TeO2 (P-421m, no. 113) by DFT (r2SCAN) → optical dielectric constant 4.01, wavenumber of the lowest optical phonon at the Γ point 98 cm^-1, wavenumber of the highest vibrational mode at the Brillouin zone center with TO–LO splitting 811 cm^-1; vs observed: TeO2 (alpha, tetragonal paratellurite, P41212): electronic permittivity 5.38 (single crystal, along c, 300 K, FT-IR reflectance)